Calculated properties

* tetragonal AgSiSr in I4̄m2: HSE06 D(E) averaged from about 0.4 eV below to about 0.4 eV above E_F 0.482 states/eV per atom
* orthorhombic GeIn₂Mg₃Pd₂Ru in Amm2: r²SCAN D(E) averaged from about 0.4 eV below to about 0.4 eV above E_F 0.361 states/eV per atom, Hill shear modulus 38.79 GPa, aggregate Young's modulus Y (VRH) 102.9 GPa, mixing energy relative to Mg₃RuPd₂Ge₃ and Mg₃RuPd₂In₃ in the P6̄2m structure -12.82 meV/atom, Voigt-Reuss-Hill Poisson ratio ν_VRH 0.326, longitudinal wave velocity of the polycrystalline aggregate 4.570 km/s
* tetragonal Cu₂HoSi₂ in I4/mmm: r²SCAN D(E) averaged from about 0.4 eV below to about 0.4 eV above E_F 0.713 states/eV per atom, spin polarisation in the vicinity of the Fermi level -67.70 %, maximum site-projected spin moment 3.841 μ_B; vs measured: ordered moment 8.22 μB (for Ho, 4.2 K, neutron powder diffraction)
* MnCo2Ge in Fm-3m, Mg substituting for Ge, 1 in 8: r²SCAN D(E) averaged from about 0.4 eV below to about 0.4 eV above E_F 0.420 states/eV per atom, spin polarisation in the vicinity of the Fermi level 53.31 %, net spin magnetization integrated over the cell 38.31 μ_B, maximum site-projected spin moment 3.195 μ_B
* monoclinic LaPt₈Sr₃ in Cm, neutral Sr vacancy (VSr) (next to 3 La, 12 Pt and 1 Sr), 36-atom cell: r²SCAN+D3(BJ)-ATM+SOC D(E) averaged from about 0.4 eV below to about 0.4 eV above E_F 0.556 states/eV per atom
* cubic Rh₇Ti in Fm3̄m, Zr replacing Ti (ZrTi), 1 in 4: LDA D(E) averaged from about 0.4 eV below to about 0.4 eV above E_F 1.017 states/eV per atom
* MgLaPt2Al2 in P-3m1, Cd substituting for Mg, 1 in 6: GGA-PBEsol D(E) averaged from about 0.4 eV below to about 0.4 eV above E_F 0.565 states/eV per atom
* trigonal Ge₄Ni₆Pt in P3m1: HSE06 D(E) averaged from about 0.4 eV below to about 0.4 eV above E_F 0.335 states/eV per atom
* ZrNiSi2 in Cmcm, Co substituting for Ni, 1 in 8: r²SCAN D(E) averaged from about 0.4 eV below to about 0.4 eV above E_F 0.239 states/eV per atom
* monoclinic Ga₅Rh₆Sc in C2/m: r²SCAN D(E) averaged from about 0.4 eV below to about 0.4 eV above E_F 0.355 states/eV per atom
* Ti3TaAl2N2 in P3m1: r²SCAN+D3(BJ) D(E) averaged from about 0.4 eV below to about 0.4 eV above E_F 0.396 states/eV per atom
* trigonal CGeHf₃N in P3̄m1, O replacing N (ON), 25% O: LDA D(E) averaged from about 0.4 eV below to about 0.4 eV above E_F 0.333 states/eV per atom
* tetragonal CGa₂Ti₆ in P4/mmm, neutral C self-interstitial (Cᵢ), 36-atom cell: OFR2 D(E) averaged from about 0.4 eV below to about 0.4 eV above E_F 0.872 states/eV per atom
* monoclinic C₆Ge₅Si₃ in Cm: GGA-PBEsol D(E) averaged from about 0.4 eV below to about 0.4 eV above E_F 0.114 states/eV per atom
* Hf3CN2 in P4/mmm, neutral N vacancy (site 2 of 3), 48-atom cell: GGA-PBEsol D(E) averaged from about 0.4 eV below to about 0.4 eV above E_F 0.254 states/eV per atom
* monoclinic La₃RuTe in C2/m, Br replacing Te (BrTe), 1 in 6: HSE06 (remark: doubtful: the cells may differ in a second way, such as a distortion that only some of them made, so their differences needn't come from the stated change) D(E) averaged from about 0.4 eV below to about 0.4 eV above E_F 0.548 states/eV per atom